Calculated properties

According to PBEsol+DMFT, FeCr2N (space group P63/mmc) has a largest lasting moment of a d shell in the paramagnet of 0.628 μB, a largest instantaneous moment of a d shell of 2.046 μB and a mass enhancement of the quasiparticles of 1.687.

According to DFT-PBEsol, Cr2PdTe6 (space group P-31m) (at 4 GPa) has a calculated band gap of 0.00 eV.

At the HSE06+BSE level, Na2SiSe3 (space group Cmc21) shows a binding energy of the lowest direct exciton of 0.803 eV.

According to DFT-PBEsol, C13H11Br2N2Sb (space group Cm) has a volume of 13.2 Å³ per atom. As measured, it has a volume of 12.23 Å³/atom (120 K, diffraction).